Computed values

* CoNiCu₂ [P-6m2]: DFT-PBEsol unit-cell parameter a 2.462 Å, cell parameter along the c axis 8.264 Å
* TiPt2, (010) film, about 8 Å thick, with Ag for the outermost Pt: DFT (LDA) (remark: doubtful) E_vac − EF 4.52 eV
* LaLuGa₂O₆ [R32]: DFT-HSE06 ΔHf -2.74 eV/atom
* NaCaP [F-43m]: r2SCAN+D3(BJ) ΔHf -1.02 eV/atom
* NbCo [Pnma]: DFT-r2SCAN calculated bandgap energy 0.00 eV
* MgScNi [Cmcm]: DFT-r2SCAN calculated bandgap energy 0.00 eV
* K₂Cu₂GeS₄ [P2/c], Cs_K (site 2 of 2), site fraction 1/8: DFT-PBEsol ΔE_sub 0.07 eV
* Hf₅Al₂N₃ [R-3m], neutral Cᵢ, periodic cell with 40 atoms: r2SCAN+SOC density of states within about 0.4 eV of the Fermi energy 0.320 states/eV per atom
* Zn2PBr [I-42d], neutral Br vacancy, 32-atom cell: DFT (LDA) (remark: doubtful) net magnetic moment of the simulation cell (spin only) 0.112 μ_B, highest spin moment of any atom 0.005 μ_B
* In₂Al₅GaTe₃SeS₄ [Cm]: r2SCAN+D3(BJ) (remark: doubtful) electron band mass 0.46 m₀
* Ca₂Sc₂AlZn₇ [Cmm2], dopants close together: SevenNet-0 (machine-learned potential) energy change ΔE on forming the pair from isolated defects 0.025 eV
* Nb₃B₂ (101) surface [P4/mbm], thickness t = 8.7 Å: HISS (remark: doubtful: it includes the strain energy of another functional's geometry) E_surf 3.82 J/m2
* TiPtS₄ [P-3m1], neutral V_Pt, 24-atom host supercell, chemical potentials taken from the elemental phases: rev-vdW-DF2 formation enthalpy 3.86 eV
* scrutinyite (PbO₂), Sc_Pb, site fraction 1/8: DFT-r2SCAN calculated widest DOS gap near the Fermi level EF 0.303 eV, calculated highest occupied to lowest unoccupied eigenvalue gap 0.303 eV; vs experimental value: undoped PbO2 (β, P42/mnm): optical gap 1.7 eV
* LiCd₂InTe₄ [I-42m], Mg_In, site fraction 1/4: DFT-PBEsol ΔE_sub -0.07 eV
* Ba₂ScO₄ (100) surface [I4/mmm], thickness t = 10.3 Å: DFT-HSE06 density of states within about 0.2 eV of the Fermi energy 0.669 states/eV per atom
* Sr₂Au₃Al₄Sb [P-4m2], neutral V_Sr, 30-atom host supercell, chemical potentials taken from the elemental phases: PET-OMAD-S (machine-learned potential) formation enthalpy 2.88 eV
* Co₅NiB₂ [C2]: HISS (remark: doubtful: it includes the strain energy of another functional's geometry) energy of mixing ΔE_mix (reference states: Ni₃B and Co₃B, both in space group I-42m) -38.88 meV atom⁻¹
* In₃Te₄ [R-3m], Gd_In (site 1 of 2), site fraction 1/12: rVV10 spin polarization near the Fermi level -21.81 %, net magnetic moment of the simulation cell (spin only) 7.052 μ_B, highest spin moment of any atom 6.931 μ_B
* BaCaIr₂N₂ [P-4m2], neutral Nᵢ, periodic cell with 24 atoms: DFT-r2SCAN (remark: doubtful) density of states within about 0.4 eV of the Fermi energy 0.301 states/eV per atom
* USb (001) surface [Fm-3m], thickness t = 9.1 Å: TM (remark: doubtful: it includes the strain energy of another functional's geometry) E_surf 0.83 J/m2
* FeZn₂ (001) surface [Cmcm], thickness t = 10.5 Å: HISS E_vac − EF 4.60 eV
* Mg₂Cd₃Te₅ [Cm], Sb_Cd (site 1 of 3), site fraction 1/9: DFT-r2SCAN net magnetic moment of the simulation cell (spin only) 0.995 μ_B, highest spin moment of any atom 0.301 μ_B
* chalcopyrite ZnSnAs₂, Be_Zn, site fraction 1/8: PET-OMat-S (machine-learned potential) ΔE_sub 0.13 eV
* Pt₆AuCu₅ (001) surface [Immm], thickness t = 11.6 Å: DFT-HSE06 (remark: doubtful) density of states within about 0.2 eV of the Fermi energy 0.484 states/eV per atom
* ZnTa₂N₄ [Fd-3m]: DFT-r2SCAN ΔHf -0.99 eV/atom
* Sn3Ge4 [C2/m]: DFT-PBEsol ΔHf 0.04 eV/atom
* 1T-HfSe₂ [P-3m1], Ga_Hf, Ga doping level: 25%: HSE06+D3(BJ) calculated widest DOS gap near the Fermi level EF 0.265 eV, calculated highest occupied to lowest unoccupied eigenvalue gap 0.000 eV; vs experimental value: undoped HfSe2 (P-3m1): band gap 1.0 eV (295 K, scanning tunnelling spectroscopy)
* K₂BF₆ (010) surface [Cm], thickness t = 10.4 Å: DFT-HSE06 (remark: doubtful: the gap is so narrow that the bands may be crossed or inverted) calculated min. direct gap 0.087 eV
* CaPtH₄ (110) surface [Immm], thickness t = 12.0 Å: r2SCAN+rVV10+SOC E_surf 0.50 J/m2
* MgCdZn₄O₆ [P3], neutral V_O (next to 1 Cd, 1 Mg and 2 Zn), 36-atom host supercell, chemical potentials taken from the elemental phases: r2SCAN+D4 formation enthalpy 4.12 eV
* Ba₂ZnAsBi [P2₁/m]: DFT-r2SCAN hole effective mass (harmonic mean over directions) 0.138 m₀